Calculated properties

formula	space group	system	method	remark	result	experimental value
As2Te3	-	Cl atom occupying a Te lattice site (Cl_Te) (3-fold site) in a sheet, 8.33% Cl doping	DFT-LDA	doubtful	electron work function 4.7 eV	-
ordered PbSe0.5Te0.5	P4/nmm, tetragonal	neutral Te vacancy (V_Te), calculated in a cell of 32 atoms	r²SCAN	-	total magnetization of the cell 0.000 Bohr magnetons; highest spin magnetic moment among all atomic sites 0.000 Bohr magnetons	-
Pb4Cd2O4BrCl3	P1	-	r2SCAN+rVV10	-	mean atomic volume 22 Å^3/atom	-
BaPdI4O12	P1, triclinic	Sn atom occupying an I lattice site (Sn_I) (site 3 of 4), 8.33% Sn doping	HSE	doubtful	calculated maximum gap around the Fermi energy 1.868 eV	undoped BaPdI4O12 (P1): band gap 1.97 eV (UV-vis diffuse reflectance)
Mg2FeCu7In2	P21	middle pair	N12	doubtful: it includes the strain energy of another functional's geometry	pair association energy (negative favors association) -0.031 eV	-
ordered Ga0.2Al0.8P0.4As0.6	Imm2, orthorhombic	-	GGA-PBEsol	doubtful	me* 0.37 m_0	-
FeVO4	I-4m2, tetragonal	neutral Fe on the vanadium site (Fe_V), calculated in a cell of 24 atoms	HSEsol	-	calculated occupied-unoccupied gap 2.038 eV; total magnetization of the cell 3 Bohr magnetons; highest spin magnetic moment among all atomic sites 3.830 Bohr magnetons	-
Ti2Ge	P-62m, hexagonal	(10-10)-oriented surface, film thickness 6.0 Å	r2SCAN+SOC	-	average DOS within approximately ±0.2 eV of the Fermi level 1.549 states/eV per atom	-
YPt2B	P3_212, trigonal	Ir atom occupying a Pt lattice site (Ir_Pt), 1 in every 18 substituted	DFT-LDA	doubtful: it includes the strain energy of another functional's geometry	substitution energy E_sub 0.5 eV	-
TiPdSi	P-62m, hexagonal	-	r²SCAN	-	average DOS within approximately ±0.4 eV of the Fermi level 0.575 states/eV per atom	-
La2Se3	P2_1/m, monoclinic	(001)-oriented surface, film thickness 8.4 Å	HSE	-	calculated VBM–CBM gap 1.8 eV	bulk La2Se3 (I-43d): band gap 2.3 eV
La3RhAu	Cmcm	(100) surface, 8.2 Å film	r²SCAN	-	average DOS within approximately ±0.2 eV of the Fermi level 1.070 states/eV per atom	-
Ba2InO4	I4/mmm, tetragonal	(100)-oriented surface, film thickness 10.5 Å	r²SCAN	-	average DOS within approximately ±0.2 eV of the Fermi level 1.201 states/eV per atom	-
SnAsSe3	R3m, rhombohedral	free-standing 2D crystal, thickness 1 layer	HSE06+D3(BJ)	-	electron work function 5.2 eV	-
Nb	P63/mmc	V substituting for Nb (16-fold site), 1 in 36	optB88-vdW	doubtful: it includes the strain energy of another functional's geometry	substitution energy E_sub 1.1 eV	-
Ir3Si2	P-3m1, trigonal	-	r²SCAN	-	ΔEf -0.7 eV per atom	-
MnPtSe2S2	P2/m, monoclinic	-	DFT-LDA	not the ground state; doubtful: it includes the strain energy of another functional's geometry	ΔEf -0.4 eV per atom	-
TaWC2	-	(11-20) film, about 7 Å thick, with Ti for the outermost Ta	GGA-PBEsol	-	electron work function 4.0 eV	-
Cu5In	Cmmm, orthorhombic	Zn atom occupying a Cu lattice site (Zn_Cu) (site 1 of 3), 1 in every 30 substituted	MACE-MPA-0 (machine-learned potential)	-	substitution energy E_sub 0.0 eV	-
defect chalcopyrite HgAl2S4	-	Ge atom occupying an Al lattice site (Ge_Al) (site 2 of 2), 1 in every 16 substituted	PBEsol+D3(BJ)	-	total magnetization of the cell 0.999 Bohr magnetons; highest spin magnetic moment among all atomic sites 0.185 Bohr magnetons	-
NbV4Mn5	P4/mmm, tetragonal	(110)-oriented surface, film thickness 4.1 Å	GGA-PBEsol	doubtful	electron work function 4.6 eV	-
Ti6Co2NiPd3	Cmmm, orthorhombic	-	r²SCAN	-	mean atomic volume 14 Å^3/atom	-
ScNiCu	I4mm, tetragonal	(110)-oriented surface, film thickness 4.5 Å	r²SCAN	-	electron work function 3.2 eV	-
ordered FeCoPd2As1.5P0.5	Fmm2, orthorhombic	-	MACE-MPA-0 (machine-learned potential)	-	Voigt–Reuss–Hill shear modulus 44.06 GPa; Young's modulus E in the Hill approximation 121.9 GPa; maximum phonon frequency at Γ (simulation cell) 353.1 cm^-1; mixing enthalpy with respect to P-4m2 FeCoPd2P2 and P-4m2 FeCoPd2As2 1.023 meV per atom; ν (Hill average) 0.383; longitudinal wave velocity of the polycrystalline aggregate 5.024 km/s	-
Ba4SbTe2Br	I4/mmm, tetragonal	(100)-oriented surface, film thickness 6.9 Å	SCAN	-	calculated VBM–CBM gap 1.3 eV	-
Bi3Se3O	P6_3/m, hexagonal	H atom occupying an O lattice site (H_O), 1 in every 4 substituted	r²SCAN	doubtful	average DOS within approximately ±0.4 eV of the Fermi level 0.377 states/eV per atom	-
2H-MoTe2	P6_3/mmc, hexagonal	Ti atom occupying a Mo lattice site (Ti_Mo), 1 in every 8 substituted	r²SCAN	doubtful: it includes the strain energy of another functional's geometry	substitution energy E_sub -0.6 eV	-
Hf2SnSe6	C2/m	sheet, 2 layers	HSE06+D3	-	CBM depth below vacuum 5.3 eV	-
W4Mo3	C2/m	-	HSE	-	average DOS within approximately ±0.4 eV of the Fermi level 0.379 states/eV per atom	-
Mg2Zr2Ti	I4/mmm	(110) surface, 4.3 Å film	r²SCAN	-	surface energy 1.4 J/m2	-
ordered ZrPtS3Te0.5Se0.5	Cm, monoclinic	-	r2SCAN+D3(BJ)	-	average distance d_avg from Te to the 3 nearest atoms 2.609 Å; average distance d_avg from Se to the 3 nearest atoms 2.477 Å	-
CoMgIn3	Pm-3m, cubic	-	HSE	-	mean atomic volume 24 Å^3/atom	-